According to r²SCAN, cubic gold(I) bromide (AuBr) in F$\bar{4}$3m has a mean atomic volume of 29.5 A^3/atom. As measured, AuBr (I41/amd) has a volume of 27.85 Å³/atom (diffraction). According to rigid-ion Morse (force field), CoTiO3 in R-3 has a mean atomic volume of 10.6 A^3/atom. Experimentally, it has a volume of 10.31 Å³/atom (diffraction). At the PET-MAD-S 1.6 (machine-learned potential) level, GeO2 in C2221 (+2% biaxial strain in the (001) plane) shows a mean atomic volume of 16.7 A^3/atom. As measured, unstrained GeO2 (P42/mnm) has a volume of 9.23 Å³/atom (diffraction). According to r²SCAN, tetragonal sodium alanate (NaAlH$_{4}$) in I4$_{1}$/a has a mean atomic volume of 11.1 A^3/atom. In the lab, it shows a volume of 11.92 Å³/atom (diffraction). According to MACE-MPA-0 (machine-learned potential), trigonal CdZn$_{2}$O$_{3}$ in P3m1 has a mean atomic volume of 13.8 A^3/atom. At the PET-OMAD-S (machine-learned potential) level, Zn3CTe in Pmmm (at 8 GPa) shows a mean atomic volume of 15.7 A^3/atom. According to revPBE+U, tetragonal Sr$_{2}$RuFeO$_{6}$ in P4/mmm (+0.75% uniaxial strain along [110]) (remark: doubtful: the cell isn't fully relaxed) has a mean atomic volume of 12.8 A^3/atom. At the DFT-LDA level, SrZrN2 in R-3m (-1.6% biaxial strain in the (0001) plane) shows a mean atomic volume of 13.5 A^3/atom.